Computed values

1. PbCdS2 in P-6m2: rev-vdW-DF2 E_form -0.38 eV atom⁻¹
2. TiVSi₂ in Cmmm, orthorhombic: PBE E_form -0.41 eV atom⁻¹
3. Na2Te in Fm-3m, +1.6% uniaxial strain along [111]: SCAN (remark: doubtful: the cell may not be fully relaxed) V/N 31.9 Å³ per atom [observed: unstrained Na2Te (Fm-3m): volume = 32.42 Å³/atom (diffraction)]
4. Co₂ZrSi₂ in I4/mmm, tetragonal, +3% uniaxial strain along [001]: PET-OMAD-S (machine-learned potential) V/N 13.3 Å³ per atom
5. ZrCrN₂ in P-3m1, trigonal: PBEsol (remark: not the ground state) magnetization M 0.57 μ_B/atom
6. RuNiCo₂ in P4/mmm, tetragonal: PBEsol (remark: without LO-TO splitting) ω_max(Γ) 263 1/cm
7. ordered Hf₁.₅Zr₀.₅NbN₃ in P3m1, trigonal, +1.2% biaxial strain in the (0001) plane: optB88-vdW average DOS within approximately ±0.4 eV of the Fermi level 0.383 states/eV per atom
8. zinc-blende BP in F-43m, cubic: MACE-MPA-0+D3(BJ) (machine-learned potential) V/N 11.3 Å³ per atom [observed: volume = 11.77 Å³/atom (diffraction)]
9. Au₄InSn in R3, rhombohedral: PBE average DOS within approximately ±0.2 eV of the Fermi level 0.317 states/eV per atom
10. FeCuPdNi in Pmm2, orthorhombic: EAM (force field) V/N 12.5 Å³ per atom
11. ordered Sn₀.₂₅Si₀.₇₅ in P3m1, trigonal, -1.6% uniaxial strain along [11-20]: GFN1-xTB (tight binding) (remark: without LO-TO splitting) ω_max(Γ) 450 1/cm
12. In2AlAs3 in P3m1: PBEsol unit-cell edge length a 4.205 Å, unit-cell edge length c 10.30 Å, crystal density 5.066 g/cc, mean nearest-neighbour distance 2.540 Å
13. Pb₂GaNbO₆ in P4/mmm, tetragonal: MACE-MPA-0 (machine-learned potential) GH 73.43 GPa, isotropic Young's modulus in the Voigt–Reuss–Hill (VRH) scheme 191.1 GPa, second-order elastic constant C11 280.0 GPa, second-order elastic constant C12 104.0 GPa, second-order elastic constant C13 110.6 GPa, second-order elastic constant C33 235.8 GPa
14. Li₄NbO₄ in I4/m, tetragonal, at 16 GPa: PET-OMAD-S (machine-learned potential) V/N 9.1 Å³ per atom
15. PtAu in R-3m, rhombohedral, +0.8% biaxial strain in the (0001) plane: r²SCAN average DOS within approximately ±0.2 eV of the Fermi level 0.550 states/eV per atom, average band velocity magnitude at EF 6.668 10⁵ m/s
16. YSc₂In₂N₅ in R-3m, rhombohedral, +2% uniaxial strain along [1-100]: MACE-MPA-0+D3(BJ) (machine-learned potential) V/N 12.5 Å³ per atom
17. PdPt₃Ge₄ in Pm, monoclinic: PET-OMat-S (machine-learned potential) bulk modulus 137 GPa
18. ordered Ga₀.₇₅Al₀.₂₅P in P3m1, trigonal, +2% uniaxial strain along [0001]: rSCAN theoretical bandgap energy 1.66 eV
19. AlBN₂ in Pmm2, orthorhombic, at 1.5 GPa: rVV10 hole effective mass mh* harmonically averaged over directions 1.721 m0
20. ZnO, freestanding sheet: LDA (VWN) theoretical Eg (direct) 3.494 eV
21. ordered Hf₀.₅Zr₀.₅NiSi₂ in Pm, monoclinic, -3% biaxial strain in the (001) plane: LDA unit-cell edge length a 4.969 Å, cell parameter along the b axis 3.702 Å, unit-cell edge length c 5.795 Å, crystal density 7.782 g/cc, mean nearest-neighbour distance 2.401 Å, shortest center-to-vertex distance in the Ni coordination polyhedron 2.327 Å
22. HfCrN₂ in P-6m2, hexagonal: HSE06 theoretical bandgap energy 0.00 eV
23. Mn₂AlSb in P2₁, monoclinic: PBE magnetization M 1.05 μ_B/atom
24. Rb₂Sn₂H₅Br in P4/mmm, tetragonal: PET-MAD-S 1.6 (machine-learned potential) lowest zone-centre optic mode frequency (negative when imaginary) -1203 1/cm
25. ordered Mg₀.₅Zn₀.₅S₀.₅Se₀.₅ in P3m1, trigonal, -0.8% uniaxial strain along [0001]: PBEsol lowest zone-centre optic mode frequency (negative when imaginary) 38.48 1/cm, average ε∞ 5.481, orientationally averaged refractive index in the long-wavelength limit 2.341
26. CuGaO2 in R3m, at 6 GPa: PBE volume change -5.307 %
27. IrNi₃Si₄ in Pm, monoclinic: GFN1-xTB (tight binding) (remark: doubtful: it relaxed to a cell whose proportions differ from the given one's by over 8%) V/N 14.2 Å³ per atom
28. SnGe₆Pb in Pm, monoclinic, +1% biaxial strain in the (100) plane: GFN1-xTB (tight binding) strain energy Es 1.618 meV/atom, mean in-plane stress (negative in compression) 0.919 GPa
29. Nb₂CN in R-3m, rhombohedral, +0.8% uniaxial strain along [0001]: PET-MAD-S 1.6 (machine-learned potential) strain energy Es 0.635 meV/atom, uniaxial stress σ (positive in tension) 2.192 GPa
30. InGa₂P₃ in I-4m2, tetragonal, +2.25% shear strain between [100] and [001]: GLLB-SC hole effective mass mh* harmonically averaged over directions 0.235 m0
31. K₃TaNb₂O₉ in Amm2, orthorhombic, +3% biaxial strain in the (100) plane: r²SCAN (remark: doubtful) hole effective mass mh* harmonically averaged over directions 1.678 m0
32. ZrS₂, freestanding sheet: LDA unit-cell edge length a 3.601 Å, mean nearest-neighbour distance 2.528 Å, geometric thickness (center to center of the outermost atoms) 2.878 Å